First-principles data

r2SCAN+rVV10 gives In5NSb4 (I-4) a V/N of 29.5 Å³/atom.

r2SCAN gives MoNb3Hf2 (Cmmm) a V/N of 18.9 Å³/atom.

In the lab, In2Ge2O7 (C2/m) shows a volume of 12.73 Å³/atom (300 K, diffraction). GAM gives monoclinic indium digermanate a V/N of 13.6 Å³/atom.

PBEsol gives Al2CuRh (P4/mmm) a V/N of 13.0 Å³/atom.

HSE06 gives PbFe2Ba3Se9 (P-3m1) a V/N of 29.3 Å³/atom.

PET-MAD-S 1.6 (machine-learned potential) gives Ga5InAs3Sb3 (P3m1) (biaxially strained by +1.6% in the (0001) plane) a V/N of 27.5 Å³/atom.

PBEsol predicts that HfNb3CN3 (P4mm) has a V/N of 10.9 Å³/atom.

SevenNet-0 (machine-learned potential) predicts that TiPbK2Te4 (P2/m) has a V/N of 35.1 Å³/atom.

r2SCAN predicts that InAgGeO4 (I-4) has a V/N of 16.4 Å³/atom.

r2SCAN predicts that Ti2Pt3 (C2/m) has a V/N of 15.4 Å³/atom.

r2SCAN+SOC predicts that Y3Au2In (P4/mmm) (+2% biaxial strain in the (100) plane) has a V/N of 24.6 Å³/atom.

rev-vdW-DF2 gives cesium tetrabromopalladate (I4/mmm) a V/N of 41.0 Å³/atom.

PBEsol+D3(BJ) gives Ag3SO4F (P-43m) a V/N of 13.1 Å³/atom.

rVV10 predicts that Nb2CSeTe (Cm) has a V/N of 19.1 Å³/atom.

PET-OMat-S (machine-learned potential) gives In5As3SO2 (Pmm2) (-1.6% [100] uniaxial strain) a V/N of 27.1 Å³/atom.

LDA gives SrPdAuGe2 (F222) a V/N of 19.7 Å³/atom.

When Au2Ba (P6/mmm) is measured, the volume is 27.44 Å³/atom (diffraction). rMS-RPBEl gives Au2Ba (P6/mmm) a V/N of 28.7 Å³/atom.

HSE06 gives CdCu2SiS2Se2 (Fmm2) (under 0.5 GPa pressure) a V/N of 20.9 Å³/atom.

PBEsol gives SnVZr (P4/nmm) a V/N of 19.0 Å³/atom.

HSE06 predicts that Mg2AgAlSe4 (I-42m) (+2.4% biaxial strain in the (001) plane) has a V/N of 25.8 Å³/atom.

Measurements on CuAu (P4/mmm) find a volume of 14.39 Å³/atom (diffraction). HSE06 predicts that CuAu (I41/amd) has a V/N of 14.9 Å³/atom.

PBEsol predicts that Ba4AsBiO (I4mm) has a V/N of 34.3 Å³/atom.

r2SCAN gives CuMoTiZr (F-43m) a V/N of 16.4 Å³/atom.

PET-OMat-S (machine-learned potential) gives Ga2GeTe (I-42d) (biaxially strained by +3% in the (001) plane) a V/N of 28.7 Å³/atom.

r2SCAN+SOC predicts that SnRu3Sc2 (Cmmm) has a V/N of 16.3 Å³/atom.

PET-OMat-S (machine-learned potential) gives SrAl2S4 (I422) (+1.6% biaxial strain in the (110) plane) a V/N of 24.6 Å³/atom.

Experimentally, SiC (24-layer polytype, R3m) at ambient pressure has a volume of 10.37 Å³/atom (diffraction). vdW-DF2 predicts that SiC (Imm2) (at 5 GPa) has a V/N of 11.4 Å³/atom.

HSE06 predicts that Ru2LiSi (Fm-3m) has a V/N of 11.8 Å³/atom.

HSE06 gives In3RhPd2 (P-3m1) a V/N of 17.1 Å³/atom.

LDA predicts that Al2Ga2In3P7 (R3m) has a V/N of 21.9 Å³/atom.

BEEF-vdW gives SnAg2 (Cmcm) a V/N of 21.1 Å³/atom.

PET-MAD-S 1.6 (machine-learned potential) predicts that Ag5Sn (C2) (-1% biaxial strain in the (100) plane) has a V/N of 18.1 Å³/atom.